| Formula | Symmetry | Theory | Mean atomic volume [Å^3/atom] | measured |
|---|---|---|---|---|
| Pt2Ga3 | P-3m1 | r²SCAN | 16.4 | volume = 15.95 Å³/atom (diffraction) |
| Ta2Mo2O11 | R-3m, no. 166 | r2SCAN+D4 | 15.4 | - |
| Cd2Ta2O7 | C2/m, no. 12 | r²SCAN | 15.5 | Cd2Ta2O7 (Fd-3m): volume = 12.71 Å³/atom (diffraction) |
| B2 ScRu | Pm-3m | r²SCAN | 16.3 | volume = 16.43 Å³/atom (diffraction) |
| Bi4SnTe7 | P-3m1, no. 164 | r2SCAN+rVV10 | 34.4 | - |
| NbFeBe | Imma, no. 74 | r²SCAN | 12.4 | - |
| Cu2ZnSiTe2S2 | C2 | r²SCAN | 21.9 | - |
| Hf2InB | P63/mmc, no. 194 | r²SCAN | 18.9 | - |
| corundum-type Mg4Nb2O9 | - | r2SCAN+rVV10 | 10.7 | volume = 10.79 Å³/atom (diffraction) |
| Ag8Au(BC4N4)7(CN)4 | Cm, no. 8 | r²SCAN | 18.4 | - |
| BaTbAgS3 | C2/m, no. 12 | r²SCAN | 24.9 | - |
| K2Cr4O13 | Pc | r2SCAN+U | 15.9 | volume = 16.19 Å³/atom (diffraction) |